* KRbZnSnTe4 (I222, No. 23): PET-MAD-S 1.6 (machine-learned potential) average volume per atom 34.7 Å^3/atom
* Mg3ZnNi2In3 (P-62m, No. 189): r2SCAN meta-GGA average volume per atom 17.4 Å^3/atom
* Ir2Ga3 (P-3m1, No. 164): r2SCAN meta-GGA ρ 12.53 g/cm^3, avg. NN distance rNN 2.505 Å, cell parameter a 4.192 Å, unit-cell edge length c 5.170 Å, mean radius of the first coordination shell around the gallium site 2.740 Å
* InAlSe2 (R3m, No. 160): r2SCAN meta-GGA single-crystal elastic constant C44 23.64 GPa, ν_VRH 0.258, longitudinal acoustic velocity (polycrystalline average) 4.048 km s⁻¹, transverse acoustic velocity vT in polycrystalline form 2.311 km s⁻¹, θD^el 267.6 K
* silver tetraiodozincate (Ag2ZnI4) (I-4, No. 82): DFT-LDA lowest optical phonon frequency at Γ (imaginary shown as negative) 33.41 cm^-1
* Hf2CoZnGe2 (P3m1, No. 156): DFT (PBEsol) electrical resistivity at 300 K 106.0 μΩ-cm
* thallium tantalum selenide (Tl3TaSe4) (I-43m, No. 217): HSE06 hybrid DFT average volume per atom 32.3 Å^3/atom
* Sr2SH2 (I4/mmm): N12 (remark: doubtful) mh* (harmonic average over directions) 1.269 m_0
* In4Ga2AlAsSb6 (Cm, No. 8): PET-MAD-S 1.6 (machine-learned potential) average volume per atom 31.3 Å^3/atom
* BaSrSn2S4 (P2/m, No. 10), fixed BaSrSn2Se4 cell: DFT (PBEsol) lowest optical phonon frequency at Γ (imaginary shown as negative) -75.16 cm^-1
* Y4O (Pm-3m, No. 221): DFT (PBEsol) isotropically averaged Drude plasma energy 3.780 eV, orientation-averaged ρλ product 11.28 10⁻¹⁶ Ω m²
* CaMg2Sb2 (P-3m1, No. 164), at 2 GPa: GLLB-SC theoretical band-gap energy 1.57 eV
* HfZrCo2As2 (P-4m2, No. 115): PBEsol+U lowest optical phonon frequency at Γ (imaginary shown as negative) 120.0 cm^-1
* yttrium hexaboride (YB6) (Pm-3m, No. 221): DFT (PBEsol) average volume per atom 9.7 Å^3/atom
* Cd8S6SeTe (R3m, No. 160), uniaxial [0001] strain of +1%: Stillinger-Weber (force field) lowest optical phonon frequency at Γ (imaginary shown as negative) 29.12 cm^-1
* strontium stannate (SrSnO3) (R-3c, No. 167): PET-OMat-S (machine-learned potential) average volume per atom 13.8 Å^3/atom; vs expt.: SrSnO3 (Pnma): volume 13.13 Å³/atom (diffraction)
* weberite-type La3TaO7 (Cmcm, No. 63), +1% uniaxial deformation along [100], cell otherwise fixed: AM05 theoretical band-gap energy 3.49 eV; vs expt.: unstrained La3TaO7 (orthorhombic weberite, Cmcm): band gap 4.6 eV
* Pd3CuAg2O6 (P2/m, No. 10): rMS-RPBEl theoretical band-gap energy 0.00 eV
* CuHg2AlS4 (I-4, No. 82): evGW@r²SCAN theoretical Eg^dir 0.742 eV
* Y3Ni2O6 (I4/mmm, No. 139): HSE06 hybrid DFT average DOS within approximately ±0.4 eV of the Fermi level 0.148 states/eV per atom
* Al5As3Sb2 (Imm2): WC CBM effective mass 0.32 m_0
* RuPtRhAl3 (Amm2, No. 38): BEEF-vdW average DOS within approximately ±0.2 eV of the Fermi level 0.401 states/eV per atom
* rhombohedral germanium telluride, uniaxial [11-20] strain of +1%: DFT (PBEsol) lowest optical phonon frequency at Γ (imaginary shown as negative) 69.92 cm^-1, average lattice thermal conductivity at 300 K 3.710 W/m-K, κph(300 K) perpendicular to the c axis 4.019 W/m-K, c-axis component of the lattice thermal conductivity tensor at 300 K 3.092 W/m-K, mean phonon thermal conductivity κph at 300 K, excluding phonon-isotope scattering 3.790 W/m-K; vs expt.: GeTe (R3m): thermal conductivity 3 W/(m K) (1e+21 carriers per cm³, 300 K, lattice part, pristine, p-type); GeTe (rhombohedral, R3m): thermal conductivity 3.37 W/(m K) (polycrystal, 7.8e+20 carriers per cm³, 298 K, lattice part); unstrained GeTe (R3m): thermal conductivity 8 W/(m K) (300 K)
* NbRhCo4 (F-43m, No. 216): MACE-MPA-0 (machine-learned potential) formation enthalpy -0.16 eV atom⁻¹